rock-salt ScN, at p = 15 GPa by rSCAN → volume 10.7 Å³/atom [expt.: ScN (Fm-3m) at ambient pressure: volume = 11.46 Å³/atom (diffraction)]
rhombohedral V4MoN5 (vanadium molybdenum nitride) [R-3m] by r2SCAN meta-GGA (remark: doubtful) → density of states within about 0.2 eV of the Fermi level 0.822 states/eV per atom